{"compound": "Y2ScInN4", "space_group": "Pmmm", "method": "hybrid DFT (HSE06)", "calculated E_g (direct) [eV]": 1.748}
{"compound": "2H-SnS2", "space_group": "P-3m1", "system": "-3% uniaxial strain along [1-100]", "method": "DFT (LDA)", "calculated E_g (direct) [eV]": 1.712, "measured": "unstrained SnS2 (P-3m1): smallest direct gap 2.88 eV (optical measurement)"}
{"compound": "Zn₃Hg₃Mg₂Te₈", "space_group": "P3m1", "method": "B1WC", "calculated E_g (direct) [eV]": 0.966}
{"compound": "Li2YAlO4", "space_group": "I-42m", "method": "hybrid DFT (HSE06)", "calculated E_g (direct) [eV]": 7.109}
{"compound": "In₃Ru", "space_group": "P4₂/mnm", "system": "applied [001]–[110] shear of +2.4%", "method": "GLLB-SC", "calculated E_g (direct) [eV]": 0.819}
{"compound": "In₂ScAlN₄", "space_group": "Cmmm", "method": "hybrid DFT (HSE06)", "calculated E_g (direct) [eV]": 2.224}
{"compound": "NaC (disodium acetylide)", "space_group": "Immm", "method": "WC", "calculated E_g (direct) [eV]": 3.474}
{"compound": "GaSc₂N₃", "space_group": "P-3m1", "system": "-0.5% (0001) biaxial strain", "method": "TASK", "calculated E_g (direct) [eV]": 2.832}